First-principles data

crystal & space group & system & theory & remark & result & experiment \\
\hline
GeHfSiO$_{6}$ & P2 & - & PBE & - & mean distance from Si to its 4 nearest neighbours 1.632 Å; mean distance from Hf to its 4 nearest neighbours 1.948 Å & - \\
BaSrBiCl(1 1 0) slab & P4/mmm & 9.9 Å thick film & r2SCAN & - & surface energy 0.3 J/m2 & - \\
sudburyite (PdSb) & P63/mmc & neutral Sb-on-Pd antisite, 32-atom cell & PBEsol & - & mean outward shift of the defect site's first shell of neighbours 0.131 Å; largest shift of a host atom 0.181 Å & - \\
YNbB$_{4}$ & Pmmm & point defect Y$_{\mathrm{Nb}}^{0}$, 24-atom host supercell, chemical potentials taken from the elemental phases & LDA & doubtful: it includes the strain energy of another functional's geometry & defect formation energy 0.6 eV & - \\
MgOsO$_{3}$ & R-3c & - & MACE-MPA-0 (machine-learned potential) & - & volume 11 Å³/atom & - \\
CrB-type HfNi(0 0 1) slab & - & 12.0 Å thick film & SevenNet-l3i5 (machine-learned potential) & - & surface energy 1.5 J/m2 & - \\
S-MgCuAl$_{2}$(0 0 1) slab & - & 7.0 Å thick film & BLYP & - & work function 3.4 eV & - \\
dicalcium nitride(11-20) slab & R-3m & 8.9 Å thick film & LDA & - & work function 2.5 eV & Ca2N (R-3m): work function 3.5 eV (photoemission) \\
MoSi$_{2}$C$_{3}$ & P3m1 & point defect Al$_{\mathrm{Si}}$ (site 2 of 4), substituted fraction x = 1/16 & rev-vdW-DF2 & doubtful: it includes the strain energy of another functional's geometry & substitution energy 0.8 eV & - \\
zincblende aluminum arsenide & F-43m & point defect Ga$_{\mathrm{Al}}$, substituted fraction x = 1/27 & MACE-MPA-0 (machine-learned potential) & - & substitution energy 0.3 eV & - \\
TiW$_{3}$C$_{2}$N$_{2}$ & P3m1 & point defect Si$_{\mathrm{C}}$ (next to 6 W), substituted fraction x = 1/8 & PET-OMAD-S (machine-learned potential) & - & substitution energy 3.3 eV & - \\
InGaAlAs$_{3}$ & P3m1 & point defect As$_{\mathrm{Ga}}^{0}$, calculated in a cell of 24 atoms & RPBE & doubtful & net spin moment of the cell 0.213 μB; largest spin moment on one atom 0.017 μB & - \\
V$_{2}$Cl$_{3}$Br$_{3}$ & - & 2D sheet & r2SCAN & doubtful: the cell's symmetry or starting geometry may have kept it from a lower structure & lattice constant a 6.383 Å & - \\
3R-tungsten disulphide & R3m & 2D sheet, layer count 2 & PBEsol & doubtful & electron affinity 4.0 eV & - \\
ZrHfGeSiO$_{8}$ & Pmmm & - & AM05 & - & mean electron mass 0.31 m_e & - \\
SnSSe & - & point defect V$_{\mathrm{Sn}}^{0}$ (next to 2 S and 4 Se) in a sheet, calculated in a cell of 27 atoms & RPBE & doubtful & ionization energy 5.8 eV & - \\
Cs$_{2}$PbGeCl$_{6}$ & Fm-3m & - & PBE & - & transverse speed of sound in a polycrystal 1.764 km/s; elastic Debye temperature 181.2 K & - \\
NbTi$_{3}$O$_{8}$ & P2/m & point defect V$_{\mathrm{O}}^{0}$ (site 2 of 4), calculated in a cell of 24 atoms & LDA & doubtful & density of states within about 0.4 eV of the Fermi level 0.392 states/eV per atom & - \\
La$_{2}$YLuO$_{6}$(11-20) slab & P3m1 & 5.7 Å thick film & WC & - & ionization energy 3.7 eV & - \\
zincblende zinc(II) sulfide & F-43m & - & rSCAN & - & calculated widest gap near the Fermi level 2.774 eV; calculated gap between filled and empty levels 2.774 eV & band gap 3.7 eV (sphalerite, 0 K) \\
HfZr & P-6m2 & neutral Hf-on-Zr antisite, 36-atom cell, Zr-rich & PET-OMat-S (machine-learned potential) & - & defect formation energy 0.0 eV & - \\
Sr$_{4}$Sc$_{2}$TaNbO$_{12}$ & I4/mmm & - & MACE-MPA-0 (machine-learned potential) & - & volume 14 Å³/atom & - \\
In4GaP5 & R3m & (11-20) surface, 6.1 Å film & r2SCAN & - & mean distance to the nearest neighbour 2.474 Å; distance between the film's outermost nuclei 4.641 Å; shortest distance between two atoms 2.312 Å & - \\
BiSbSTe2 & Cm & - & r2SCAN & - & density 6.361 g/cm³; mean distance to the nearest neighbour 2.895 Å; lattice constant a 20.98 Å; lattice constant b 4.233 Å; lattice constant c 7.334 Å; β of the conventional cell 97.74 ° & - \\